Simulation summary

PBE+U gives sarcopside-type Fe3P2O8 a lattice constant a of 6.121 Å, a b of 4.862 Å, a cell length c of 10.58 Å and a conventional-cell β of 90.50 degrees. In experiments on it, a = 8.883, b = 11.174, c = 6.144 Å (powder X-ray Rietveld refinement, on the paper's own axes). DFT (PBE) predicts that ZrHfSr2O6 (I4/m, No. 87) (-1% biaxial strain in the (110) plane) has a lattice constant a of 5.787 Å, a cell length c of 8.289 Å, a mass density of 6.473 g/cm^3, an average nearest-neighbour interatomic distance of 2.186 Å, a minimum first-shell distance around Zr of 2.077 Å and a longest Zr bond length in the first coordination shell of 2.118 Å. DFT (PBE) gives MnCdSe2 (R-3m, No. 166) (-0.75% uniaxial strain along [0001]) a lattice constant a of 3.950 Å, a cell length c of 19.33 Å, a mass density of 6.204 g/cm^3, an average nearest-neighbour interatomic distance of 2.759 Å, a minimum first-shell distance around Se of 2.724 Å and a longest Se bond length in the first coordination shell of 2.864 Å. DFT (PBE) gives SnCe2SiO8 (I-4m2, No. 119) a lattice constant a of 7.177 Å, a cell length c of 6.654 Å, a mass density of 5.377 g/cm^3, an average nearest-neighbour interatomic distance of 1.890 Å, a minimum first-shell distance around Ce of 2.224 Å and a longest Ce bond length in the first coordination shell of 2.395 Å. DFT (PBEsol) gives Co3RuGeSi3 (R3, No. 146) (+1.5% biaxial strain in the (0001) plane) a lattice constant a of 6.449 Å, a cell length c of 7.835 Å, a mass density of 7.676 g/cm^3, an average nearest-neighbour interatomic distance of 2.328 Å, a minimum first-shell distance around Si of 2.315 Å and a longest Si bond length in the first coordination shell of 2.897 Å. PBE+U gives VSr3BaO6 (R-3c, No. 167) a lattice constant a of 9.805 Å and a cell length c of 12.46 Å. DFT (PBE) predicts that AlInPSb (Pmm2, No. 25) has a lattice constant a of 4.243 Å, a b of 4.313 Å, a cell length c of 6.079 Å, a mass density of 4.396 g/cm^3 and an average nearest-neighbour interatomic distance of 2.547 Å. DFT-LDA gives Hf2Ru2AsP (P-6) (+1% biaxial strain in the (0001) plane) a lattice constant a of 6.438 Å, a cell length c of 7.590 Å, a mass density of 12.16 g/cm^3, an average nearest-neighbour interatomic distance of 2.520 Å, a minimum first-shell distance around P of 2.415 Å and a longest P bond length in the first coordination shell of 2.708 Å. DFT (PBEsol) predicts that NaAg2 (Fd-3m) (at 2.5 GPa) (remark: doubtful) has a lattice constant a of 7.748 Å, an average nearest-neighbour interatomic distance of 2.897 Å and an Ag-site bond length averaged over the 6 nearest neighbours of 2.739 Å. When NaAg2 (MgCu2 type, Fd-3m) at ambient pressure is measured, a = 7.91 Å. DFT (PBEsol) predicts that Sn3Se2Te (P-3m1, No. 164) (-0.75% biaxial strain in the (0001) plane) has a lattice constant a of 4.246 Å, a cell length c of 10.55 Å, a mass density of 6.465 g/cm^3, an average nearest-neighbour interatomic distance of 2.996 Å, a minimum first-shell distance around Sn of 2.973 Å and a longest Sn bond length in the first coordination shell of 3.109 Å. DFT (PBEsol) gives 33R-silicon carbide (+0.8% uniaxial strain along [0001]) a lattice constant a of 3.077 Å, a cell length c of 83.75 Å, a mass density of 3.200 g/cm^3, an average nearest-neighbour interatomic distance of 1.887 Å, a minimum first-shell distance around C of 1.886 Å and a longest C bond length in the first coordination shell of 1.905 Å. When unstrained SiC (33R, R3m) is measured, a = 3.08, c = 83.1 Å. When unstrained SiC (α, P63mc) is measured, the density is 3.18 g/cm³ (single crystal, whisker). PBE+D3(BJ) predicts that W2Mo2S3Se5 (Pm) (+1.2% biaxial strain in the (001) plane) has a lattice constant a of 5.656 Å, a b of 3.270 Å, a cell length c of 12.51 Å, a mass density of 7.540 g/cm^3, an average nearest-neighbour interatomic distance of 2.463 Å and a minimum first-shell distance around W of 2.406 Å.